First-principles data

| Formula | Symmetry | Method | Volume per atom [Å³/atom] | observed |
|---|---|---|---|---|
| Mo3As5 | C2/m | r²SCAN+rVV10 | 17.9 | - |
| PbMoO₄ | P2/c | r2SCAN | 15.2 | PbMoO4 (I41/a): volume 14.90 Å³/atom (diffraction) |
| Rb2CuVO4 | P21/m | r2SCAN | 18.6 | - |
| MnCoAl2 | P4/mmm | r2SCAN | 12.5 | - |
| Co₃(AsO₄)₂ | R3̄m | r²SCAN+U | 10.8 | - |
| TiMoMnAl | F4̄3m | r2SCAN | 15.0 | - |
| SrCrSnAs2 | Cmcm | r2SCAN | 25.4 | - |
| AgGeF₃ | P3 | r2SCAN | 14.5 | - |
| Tm₅OsTe₄ | I4/mmm | r²SCAN+rVV10 | 26.9 | - |
| WSi₂ | Pnma | r2SCAN | 14.1 | WSi2 (I4/mmm): volume 13.48 Å³/atom (diffraction) |
| Y₆Co₃Ni | Pmn2₁ | r2SCAN | 23.1 | - |
| CdSeO4 | Cmcm | r²SCAN+rVV10 | 13.9 | - |
| pyrochlore Mn₂In₂O₇ | - | r²SCAN+U | 10.5 | - |
| MoNi₂Cu | I4/mmm | r2SCAN | 11.9 | - |
| CuPtS₂ | Pnnm | r²SCAN+rVV10 | 17.4 | - |
| Ba₃Zn₃Bi₄ | Cm | r2SCAN | 34.0 | - |